Formula & Space group & Case & experiment & Theory & Remark & Result \\
\hline
monoclinic Hf$_2$TeOH$_2$Br$_2$ & Pm, monoclinic & - & - & DD-RSH-CAM & - & computed direct gap E$_g$,dir 2.261 eV; median photon energy of the optical transitions 6.510 eV \\
wurtzite cadmium telluride & - & under biaxial strain of +0.8% in the (10-10) plane & CdTe (P63mc): band gap 1.47 eV (film, UV-Vis absorption) & GGA-PBEsol & - & computed direct gap E$_g$,dir 0.641 eV \\
LiNbO2 & P63/mmc & -1.5% uniaxial strain along [1-100] & - & HSE & - & computed direct gap E$_g$,dir 2.356 eV; reciprocal of the direction-averaged inverse hole effective mass 0.642 m₀; total energy per atom referenced to zero strain 3.150 meV/atom; uniaxial stress (+ tensile, − compressive) -6.783 GPa \\
monoclinic PdSiSe$_3$ & C2/m, monoclinic & - & - & GLLB-SC & - & computed direct gap E$_g$,dir 1.903 eV \\
monoclinic Cd$_3$AsCl$_3$ & Pm, monoclinic & - & - & DD-RSH-CAM & - & computed direct gap E$_g$,dir 2.434 eV \\
C12H4N4S3 & Pna21 & - & - & HSE06+D3(BJ) & - & computed direct gap E$_g$,dir 1.979 eV \\
tetragonal SnO$_2$ (tin dioxide) & I4/m, tetragonal & - & SnO2 (rutile, P42/mnm): band gap 3.6 eV (direct, low temperature) & evGW0@r²SCAN & - & computed direct gap E$_g$,dir 4.230 eV \\
orthorhombic PbSnO$_2$ & Pmmn, orthorhombic & lattice parameters set to BaSnO$_2$ values & - & HSE & - & computed direct gap E$_g$,dir 1.594 eV; median photon energy of the optical transitions 5.244 eV \\
tetragonal LaZnNb$_2$O$_7$Cl & P4/mmm, tetragonal & - & - & r²SCAN & - & computed direct gap E$_g$,dir 2.296 eV \\
tetragonal CsRbCa$_2$As$_2$ & P4mm, tetragonal & - & - & r²SCAN & - & computed direct gap E$_g$,dir 2.022 eV \\
tetragonal ordered Cd$_{0.25}$Hg$_{0.75}$Te & I-42m, tetragonal & under biaxial strain of -2% in the (100) plane & - & HISS+SOC & - & computed direct gap E$_g$,dir 0.331 eV; total energy per atom referenced to zero strain 4.708 meV/atom; average in-plane normal stress (+ tensile, − compressive) -1.070 GPa \\
tetragonal SbOBr (antimony oxybromide) & P4/nmm, tetragonal & under biaxial strain of +1.5% in the (001) plane & - & HSE12 & - & computed direct gap E$_g$,dir 3.169 eV; reciprocal of the direction-averaged inverse hole effective mass 0.719 m₀ \\
Th3P4-type hafnium(IV) nitride & - & under biaxial strain of -3% in the (110) plane & unstrained Hf3N4 (I-43d): band gap 1.8 eV (at an unstated temperature, by x-ray absorption and emission) & GW (G0W0 from PBEsol) & - & computed direct gap E$_g$,dir 1.625 eV \\
trigonal TiZr$_3$SSe$_7$ & P3m1, trigonal & - & - & vdW-DF3-opt2 & doubtful: the gap is so narrow that the bands may be crossed or inverted & computed direct gap E$_g$,dir 0.183 eV \\
monoclinic K$_2$Li$_2$HfS$_4$ & C2/m, monoclinic & under +3.38% shear between [010] and [001] & - & r²SCAN & - & computed direct gap E$_g$,dir 1.855 eV \\
tetragonal LaNbO$_4$ (lanthanum niobate) & I4$_1$/a, tetragonal & - & LaNbO4 (monoclinic fergusonite, C2/c): band gap 4.35 eV (powder, UV-vis diffuse reflectance) & HSE & - & computed direct gap E$_g$,dir 5.948 eV \\
orthorhombic RuP$_4$ (ruthenium tetraphosphide) & C222$_1$, orthorhombic & - & RuP4 (r, CdP4 type, P21/c): band gap 0.38 eV (powder, 300 to 500 K, thermal gap, twice the resistivity activation energy, resistivity vs temperature) & r²SCAN & - & computed direct gap E$_g$,dir 1.495 eV \\
antifluorite rubidium monoxide & - & P = 1 GPa & - & DSH+SOC & - & computed direct gap E$_g$,dir 5.183 eV \\
monoclinic ordered Sr$_{0.75}$Ca$_{0.25}$O$_3$ & C2, monoclinic & under +5.4% shear between [010] and [001] & - & HSE & - & computed direct gap E$_g$,dir 4.548 eV; reciprocal of the direction-averaged inverse hole effective mass 2.229 m₀ \\
tetragonal ordered PtS$_{0.5}$Se$_{0.5}$ & P-4m2, tetragonal & - & - & PBEsol+SOC & doubtful: the gap is so narrow that the bands may be crossed or inverted & computed direct gap E$_g$,dir 0.063 eV \\
hexagonal TiS$_2$ (titanium disulfide) & P6$_3$/mmc, hexagonal & - & - & HSE06+D3(BJ) & doubtful & computed direct gap E$_g$,dir 1.583 eV \\
trigonal Fr$_2$HfCl$_6$ & P-3m1, trigonal & - & - & HSE & - & computed direct gap E$_g$,dir 5.641 eV \\
rhombohedral CsBiSSe & R3m, rhombohedral & +1.6% equibiaxial strain in (0001), other strain components zero & - & DD-r²SCANH & - & computed direct gap E$_g$,dir 2.432 eV \\
orthorhombic ordered Mg$_{0.5}$Hg$_{0.5}$Te & Pmn2$_1$, orthorhombic & ε_[010] = -1.5%, uniaxial & - & TPSSh & - & computed direct gap E$_g$,dir 1.310 eV \\
Cs2PdS2 & Cmc21 & -1.2% biaxial strain in the (100) plane & - & evGW0@r²SCAN & - & computed direct gap E$_g$,dir 3.001 eV \\
monoclinic CoPSe (cobalt phosphoselenide) & P2$_1$/c, monoclinic & P = 12 GPa & - & HSEsol & - & computed direct gap E$_g$,dir 1.513 eV \\
monoclinic TlKIn$_2$O$_2$ & Cm, monoclinic & - & - & optB88-vdW & doubtful: the gap is so narrow that the bands may be crossed or inverted & computed direct gap E$_g$,dir 0.918 eV \\
orthorhombic F (fluorine) & Cmce, orthorhombic & - & - & GLLB-SC & - & computed direct gap E$_g$,dir 5.573 eV \\
triclinic C$_{10}$F$_{22}$ & P-1, triclinic & - & - & HSE06+D3(BJ) & - & computed direct gap E$_g$,dir 7.692 eV \\
monoclinic Mg$_2$PbZnTe$_4$ & Cm, monoclinic & lattice parameters set to Mg$_2$CdZnTe$_4$ values & - & HSE & - & computed direct gap E$_g$,dir 1.797 eV \\
trigonal Tl$_2$S (thallium(I) sulfide) & P-3m1, trigonal & lattice parameters set to Tl$_2$Se values & unstrained Tl2S (R-3): band gap 1.2 eV & HSE & - & computed direct gap E$_g$,dir 0.753 eV \\
trigonal LiAlW$_2$O$_8$ & P-3m1, trigonal & - & - & LDA & - & computed direct gap E$_g$,dir 4.588 eV \\